Simulation summary

Q: What does DFT-PBE give for the (100) surface of orthorhombic ZnSiN2 (Pna21) (10.5 Å film)?
A: The electron affinity (EA) is 3.32 eV.

Q: What does r²SCAN+rVV10 give for the chalcopyrite BeSnAs2(110) surface (4.0 Å slab)?
A: The electron affinity (EA) is 4.36 eV.

Q: What does RPBE give for the monoclinic gallium oxide(100) surface (17.9 Å slab)?
A: The electron affinity (EA) is 4.52 eV.
Measurements on the (100) surface of Ga2O3 (C2/m) find an electron affinity of 4 eV (single crystal, (100) face, photoemission spectroscopy).

Q: What does r²SCAN+D3(BJ) give for a two-dimensional crystal of ordered InTe0.5Se0.5 (R3m) (number of layers: 3) (remark: doubtful)?
A: The electron affinity (EA) is 4.11 eV.

Task: estimate the DFT (LDA) result for a two-dimensional crystal of ReAg2Cl6 (R-3) (number of layers: 2).
Answer: electron affinity (EA) 5.88 eV

Task: estimate the DFT-HSE06 result for a two-dimensional crystal of Sc2BiSbSe4Te2 (Cm) (1L nanosheet) (remark: doubtful).
Answer: electron affinity (EA) 2.99 eV

Q: What does DFT (LDA) give for the InGa2P3(100) surface (I-4m2) (7.9 Å slab)?
A: The electron affinity (EA) is 4.39 eV.

Task: estimate the DFT-r2SCAN result for the (110) surface of 3C-SiC (F-43m) (9.2 Å film, hydrogen-capped).
Answer: electron affinity (EA) 2.86 eV

Task: estimate the DFT-HSE06 result for the CaCd2As2(11-20) surface (P-3m1) (6.6 Å slab).
Answer: electron affinity (EA) 3.82 eV

Q: What does PBEsol+D3(BJ) give for the ordered CdSe0.5Te0.5(100) surface (Pmn2_1) (8.9 Å slab)?
A: The electron affinity (EA) is 3.90 eV.

Task: estimate the DFT-r2SCAN result for the magnesium telluride(110) surface (F-43m) (9.2 Å slab).
Answer: electron affinity (EA) 2.92 eV

Q: What does TPSS give for the (010) surface of InGa3As3Sb (Cm) (10.4 Å film)?
A: The electron affinity (EA) is 4.12 eV.

Task: estimate the DFT-r2SCAN result for the Sb2AsS2(110) surface (C2/m) (7.3 Å slab).
Answer: electron affinity (EA) 4.14 eV

Q: What does PW91 give for the (100) surface of SiGeO4 (Cmmm) (6.1 Å film)?
A: The electron affinity (EA) is 5.17 eV.

Task: estimate the r²SCAN+D3(BJ) result for a two-dimensional crystal of ZrSSe (C2/m) (1L nanosheet).
Answer: electron affinity (EA) 5.28 eV

Q: What does HSE06@PBE give for the (110) surface of zinc-blende GaP (F-43m) (9.6 Å film)?
A: The electron affinity (EA) is 4.17 eV.
Measurements on the (110) surface of GaP (F-43m) find an electron affinity of 3.74 eV ((110) face, photoemission ionisation energy less the band gap).